In the lab, Y3TaO7 (C2221) shows a volume of 13.17 Å³/atom (diffraction). With SevenNet-l3i5 (machine-learned potential), we obtain for orthorhombic Y3TaO7 in Cmmm, No. 65 a mean atomic volume of 13.8 Å³ per atom.
Calculations on hexagonal Co3Ge2 in P-6m2, No. 187 (ε_[0001] = +0.75%, uniaxial) with DFT-PBEsol yield a mean atomic volume of 12.6 Å³ per atom.
With PET-OMAD-S (machine-learned potential), we obtain for tetragonal Sr2CdGaBi4 in I-4m2, No. 119 a mean atomic volume of 29.0 Å³ per atom.
With DFT-PBEsol, we obtain for trigonal Mg3SeTe2 in P3m1, No. 156 (+0.5% biaxial strain parallel to (0001)) a mean atomic volume of 31.0 Å³ per atom.